DFT results

Formula & Symmetry & Case & Method & Remark & Result & observed \\
\hline
trigonal Sc2MnCo3 & P-3m1 & - & PBEsol+DMFT & - & maximum long-time d-shell magnetic moment in the paramagnetic phase 3.515 μ_B; max. instantaneous d moment 3.682 μ_B & - \\
TiFe2In & P4/mmm & - & r2SCAN & doubtful & magnetization M 1.0 μB per atom & - \\
orthorhombic Ta3W3Ti2 & Immm & pressure: 12 GPa & PET-OMAD-S (machine-learned potential) & - & average volume per atom 16 A^3/atom & - \\
orthorhombic CdGeAs2 & Amm2 & - & PBEsol & - & average volume per atom 26 A^3/atom & - \\
monoclinic SrGe3Te4 & Pm & - & r2SCAN & - & hole effective mass (harmonic mean over directions) 0.239 m_e; median optical transition energy 2.526 eV & - \\
monoclinic Ca2CuF8 & C2/m & (010) in-plane biaxial strain of +1% & HSE06 & - & calculated energy band gap 1.1 eV & - \\
rhombohedral Cu5Sn & R32 & +0.75% shear deformation between [1-100] and [0001] & r2SCAN & - & near-Fermi-level density of states (DOS, window half-width ≈ 0.2 eV) 0.270 states/eV per atom; ΔE vs. the undeformed cell 0.115 meV atom⁻¹; shear component of the stress tensor 0.369 GPa & - \\
monoclinic C8H10 & P2_1/c & pressure: 3 GPa & OFR2 & - & average electron effective mass 1.82 m_e & - \\
cubic Rh7Zn & Fm-3m & - & PET-OMat-S (machine-learned potential) & - & bulk modulus 227 GPa & - \\
monoclinic InScGe2O7 & C2 & - & PBEsol & - & average volume per atom 13 A^3/atom & - \\
La2GeBr2 & R-3m & - & PET-OMAD-S+D3(BJ) (machine-learned potential) & without LO-TO splitting & highest Γ-point phonon frequency 172 1/cm & - \\
tetragonal KZn4As3 & P4/mmm & - & HSE06 & - & calculated energy band gap 0.8 eV & - \\
VFe2Al & Fm-3m & +1% biaxial strain in the (001) plane, other dimensions held & r2SCAN & - & ΔE vs. the undeformed cell 3.975 meV atom⁻¹; mean in-plane normal stress in the tension-positive convention 5.617 GPa & - \\
rhombohedral CdSnO3 & R-3c & (0001) in-plane biaxial strain of +2% & PBEsol & - & average volume per atom 13 A^3/atom & - \\
K2AgAuS2 & P-6m2 & - & MACE-MPA-0 (machine-learned potential) & without LO-TO splitting & highest Γ-point phonon frequency 186 1/cm & - \\
trigonal Ti2W2SSe7 & P3m1 & - & SCAN & - & near-Fermi-level density of states (DOS, window half-width ≈ 0.4 eV) 0.259 states/eV per atom & - \\
cubic Na2HgF6 & Fm-3m & - & PBEsol & - & near-Fermi-level density of states (DOS, window half-width ≈ 0.2 eV) 0.756 states/eV per atom & - \\
cubic ZrB12 & Fm-3m & (001) in-plane biaxial strain of +2% & HSE06 & - & average volume per atom 8 A^3/atom & unstrained ZrB12 (Fm-3m): volume = 7.82 Å³/atom (293 K, diffraction) \\
WMoSe4 & Amm2 & - & rev-vdW-DF2 & - & average volume per atom 21 A^3/atom & - \\
monoclinic As2Sb2Se3Te3 & P2/m & - & rVV10 & - & heat of formation -0.1 eV/atom & - \\
tetragonal VMnAl2 & P4/mmm & - & r2SCAN & doubtful & average vF 3.814 10⁵ m/s; polycrystalline shear modulus in the Voigt-Reuss-Hill approximation 87.05 GPa; Young's modulus (Voigt–Reuss–Hill average) 212.4 GPa; c11 304.0 GPa; c12 11.90 GPa; c13 74.58 GPa & - \\
orthorhombic Ba3ZrTi2O9 & Amm2 & (001) in-plane biaxial strain of -1% & GW (G0W0@r²SCAN) & - & calculated Eg^dir 3.727 eV & - \\
trigonal BaAl2Zr2O8 & P-3 & - & LAK & - & hole effective mass (harmonic mean over directions) 4.585 m_e & - \\
trigonal In3AlSb2As2 & P3m1 & - & MS0 & - & heat of formation -0.2 eV/atom & - \\